First-principles data

Task: estimate the r2SCAN result for NaPO3NH3 (space group P63).
Answer: volume 10 Å³/atom

Q: What does r2SCAN give for Pd3O9P2 (space group C2/m)?
A: The volume is 16 Å³/atom.

Q: What does r2SCAN give for VNi2Se4 (space group C2/m)?
A: The volume is 18 Å³/atom.

Task: estimate the r2SCAN+rVV10 result for Cs2BiCuCl6 (space group P63mc).
Answer: volume 29 Å³/atom

Q: What does r2SCAN give for AgMgP (space group F-43m)?
A: The volume is 19 Å³/atom.

Q: What does PBE give for PdPtAl (space group Pnma)?
A: The volume is 15 Å³/atom.

Q: What does r2SCAN give for Zn8Ni9Lu2 (space group R-3m)?
A: The volume is 13 Å³/atom.

Task: estimate the r2SCAN+U result for MgFeMo2O8 (space group C2/c).
Answer: volume 11 Å³/atom

Task: estimate the r2SCAN+rVV10 result for Mg2MnPBr3 (space group P3m1).
Answer: volume 23 Å³/atom

Q: What does PBE give for Au4Ho3 (space group R-3)?
A: The volume is 22 Å³/atom.

Experiment gives Mn2SiO4 (Pnma) a volume of 11.62 Å³/atom (diffraction).
Task: estimate the r2SCAN result for Mn2SiO4 (space group P-42m).
Answer: volume 13 Å³/atom

Task: estimate the r2SCAN result for Al4Ru5Ce (space group C2/m).
Answer: volume 14 Å³/atom